DFT results

DFT (PBE) run on titanium molybdenum carbide TiMoC2 (space group R-3m, rhombohedral) finished: K_0 = 297 GPa
r2SCAN+U run on Ce3U2O10 (space group Immm) (remark: the magnetic order is undecided) finished: maximum local moment m_max = 0.96 μ_B, volume magnetization μ_0M = 0.23 T, abs((N_↑ − N_↓)/(N_↑ + N_↓)) at E_F = 100 %, ferromagnetic stabilization energy relative to the lowest competing magnetic order = 4 meV per magnetic atom
r2SCAN meta-GGA run on thulium lutetium oxide TmLuO3 (space group R32, rhombohedral) finished: average volume per atom = 13.7 Å³/atom
DFT (PBE) run on Na2CO3 (space group Pmmn, orthorhombic) finished: ΔE_f = -1.75 eV/atom; vs measured: Na2CO3 (α): formation enthalpy = -1130.7 kJ/mol (298 K)
r2SCAN meta-GGA run on Eu2NiBeSi2 (space group P-6m2) finished: maximum local moment m_max = 6.73 μ_B, volume magnetization μ_0M = 0.00 T, abs((N_↑ − N_↓)/(N_↑ + N_↓)) at E_F = 0.0 %, ferromagnetic stabilization energy relative to the lowest competing magnetic order = -19 meV per magnetic atom
r2SCAN+U run on lithium magnesium manganese oxide LiMg2MnO4 (space group P4/mmm, tetragonal) finished: maximum local moment m_max = 3.62 μ_B, volume magnetization μ_0M = 0.65 T, abs((N_↑ − N_↓)/(N_↑ + N_↓)) at E_F = 100 %, ferromagnetic stabilization energy relative to the lowest competing magnetic order = 60.2 meV per magnetic atom
r2SCAN meta-GGA run on europium osmium phosphide EuOs2P2 (space group I4/mmm, tetragonal) finished: maximum local moment m_max = 6.79 μ_B, volume magnetization μ_0M = 0.90 T, abs((N_↑ − N_↓)/(N_↑ + N_↓)) at E_F = 35 %, ferromagnetic stabilization energy relative to the lowest competing magnetic order = 11 meV per magnetic atom
DFT (PBE) run on copper sulfide CuS (space group F-43m, cubic) finished: average volume per atom = 17.7 Å³/atom; vs measured: CuS (P63/mmc): volume = 17.01 Å³/atom (diffraction)
r2SCAN+rVV10 run on hafnium selenide HfSe5 (space group Cmcm, orthorhombic) finished: ΔE_f = -0.75 eV/atom
r2SCAN meta-GGA run on potassium chromium chloride K2CrCl4 (space group P21/c, monoclinic) finished: average volume per atom = 27.8 Å³/atom
r2SCAN meta-GGA run on AgBi2 (space group I4/mcm) finished: average volume per atom = 26.6 Å³/atom
DFT (PBE) run on manganese osmium arsenide MnOsAs (space group P-62m, hexagonal) finished: ΔE_f = 0.11 eV/atom
r2SCAN meta-GGA run on intermetallic TmMg3 (space group P63/mmc, hexagonal) finished: calculated density = 4.14 g/cm^3, energy relative to competing phases = 10 meV per atom, density of states at the Fermi level = 0.81 per eV per atom
r2SCAN+U run on silver manganese oxide AgMnO3 (space group R-3, rhombohedral) finished: average volume per atom = 11.2 Å³/atom
r2SCAN meta-GGA run on copper manganese fluoride Cu4Mn5F18 (space group C2, monoclinic) finished: magnetic moment per atom = 0.78 μB per atom
PBEsol+DMFT at 600 K with a fixed double counting, paramagnetic run on zirconium vanadium arsenide ZrV4As2 (space group P42/mnm, tetragonal), double counting: fixed, kelvin: 600 finished: DMFT gap in the paramagnetic phase = 0.0 eV, m*/m_band (DMFT) = 1.3, Sommerfeld coefficient γ per formula unit from DMFT = 14.5 mJ/(mol K²), largest long-time local moment (z component, paramagnetic DMFT) = 0.2 μ_B, maximum DMFT instantaneous local moment √⟨m_z²⟩ = 1.88 μ_B
r2SCAN meta-GGA run on calcium iron oxide Ca4FeO5 (space group R-3m, rhombohedral) finished: calculated density = 3.83 g/cm^3, energy relative to competing phases = 73 meV per atom, cohesive energy (E_coh) = 5.52 eV/atom
r2SCAN meta-GGA run on gadolinium niobium molybdenum hydride GdNb2Mo2H5 (space group I4/mmm, tetragonal) finished: K_0 = 161 GPa
DFT (PBEsol) run on PbB2O3F2 (space group P31m, trigonal) finished: calculated smallest direct band-gap energy E_g,dir = 5.36 eV
DFT (PBE) run on zirconium titanium antimonide ZrTiSb (space group I4/mmm, tetragonal) finished: magnetic moment per atom = 0.00 μB per atom
r2SCAN meta-GGA run on Fe2Ni3Pt3 (space group R-3m) finished: magnetic moment per atom = 1.27 μB per atom
HSE06 hybrid DFT run on LiCaP (space group Pnma) finished: calculated smallest direct band-gap energy E_g,dir = 2.03 eV, calculated density = 2.28 g/cm^3, energy relative to competing phases = -78 meV per atom
r2SCAN+U run on KNiO2 (space group C2/m) finished: calculated density = 4.57 g/cm^3
r2SCAN meta-GGA run on chalcopyrite CaGeN2 finished: modulus of rigidity (G) = 54.7 GPa, Young modulus = 143 GPa
r2SCAN meta-GGA run on platinum tin fluoride PtSnF6 (space group R-3, rhombohedral) finished: maximum local moment m_max = 1.37 μ_B, volume magnetization μ_0M = 0.00 T, ferromagnetic stabilization energy relative to the lowest competing magnetic order = -8 meV per magnetic atom
r2SCAN meta-GGA run on scheelite-type AgIO4 finished: average volume per atom = 14.2 Å³/atom; vs measured: volume = 14.51 Å³/atom (diffraction)
DFT (PBE) run on calcium bismuth antimonide Ca4Bi2Sb (space group I4/mcm, tetragonal) finished: calculated density = 5.01 g/cm^3, energy relative to competing phases = 81 meV per atom, cohesive energy (E_coh) = 3.02 eV/atom, density of states at the Fermi level = 0.35 per eV per atom
r2SCAN meta-GGA run on intermetallic LiInPb2 (space group P2/m, monoclinic) finished: magnetic moment per atom = 0.00 μB per atom
a Pourbaix diagram (r2SCAN, with tabulated energies of ions and oxides) run on zircon-type HfSiO4 finished: log₁₀ of molal solubility at 1 V and pH 13 = -4.8
r2SCAN+rVV10 run on cesium gold telluride CsAuTe2 (space group P4/mbm, tetragonal) finished: K_0 = 21 GPa
DFT (PBEsol) run on intermetallic SrRh2Cu3 (space group P6/mmm, hexagonal) finished: ΔE_f = -0.10 eV/atom
r2SCAN meta-GGA run on titanium tantalum carbide TiTa2C3 (space group P63/mmc, hexagonal) finished: modulus of rigidity (G) = 210 GPa, Young modulus = 511 GPa